{"formula": "MgBeTe2", "sg": "I-42d", "case": "(102) surface", "xc": "r2SCAN+rVV10", "E_surf [J/m^2]": 0.48}
{"formula": "Ba3RuO6", "sg": "P21/c", "case": "(111) surface", "xc": "DFT-r2SCAN", "work function Φ [eV]": 4.51}
{"formula": "Pt2MgGe", "sg": "P63/mmc, #194", "xc": "r2SCAN+rVV10", "net magnetic moment μ [μB/atom]": 0.00}
{"formula": "Co4AlGe3", "sg": "R3", "xc": "DFT-r2SCAN", "density ρ [g/cm3]": 8.22, "energy above the lowest-energy combination of other phases [meV per atom]": 54, "cohesive energy [eV/atom]": 4.43, "density of states at the Fermi level [per eV per atom]": 0.20}
{"formula": "Ca3LaC2N4F5", "sg": "Cm, #8", "xc": "DFT-HSE06", "computed VBM–CBM gap [eV]": 5.49}
{"formula": "NaPd5Si2", "sg": "I4/mmm", "case": "(100) surface", "xc": "DFT-r2SCAN", "work function Φ [eV]": 4.24}
{"formula": "MnGaF5", "sg": "C2/c", "case": "(10-2) surface", "xc": "r2SCAN+U", "E_surf [J/m^2]": 0.48}
{"formula": "PtSr2H6", "sg": "Cmce, #64", "xc": "DFT-r2SCAN", "modulus of rigidity [GPa]": 32, "elastic modulus (E) [GPa]": 77}
{"formula": "Pd2SeI2", "sg": "I41/amd, #141", "case": "(110) face", "xc": "r2SCAN+rVV10", "E_surf [J/m^2]": 0.38}
{"formula": "Ru2SrO6", "sg": "P-31m, #162", "xc": "DFT-r2SCAN", "site magnetic moment (max.) [μB]": 1.41, "magnetisation μ0M [T]": 0.00, "min(E_non-FM) − EFM [meV per magnetic atom]": -202.2, "experiment": "ordered moment 1.425 μB (for Ru, 7.5 K, neutron powder diffraction)"}
{"formula": "Rh2NiS4", "sg": "C2/m, #12", "xc": "DFT-r2SCAN", "B0 [GPa]": 93}
{"formula": "V5B6", "sg": "Cmmm, #65", "xc": "DFT-r2SCAN", "direction-averaged CLTE at 300 K (full QHA with r2SCAN) [ppm/K]": 5.4, "absolute ratio of negative- to positive-Grüneisen mode contributions to thermal expansion at 300 K, calculated with r²SCAN [%]": 0.00}